First-principles data

In the lab, LaCuOSe (P4/nmm) shows a = 4.067, c = 8.801 Å. Within vdW-DF3-opt2, lanthanum copper oxyselenide (LaCuOSe) (P4/nmm) is found to have a unit-cell edge length a of 4.049 angstrom and a lattice parameter c of 8.688 angstrom.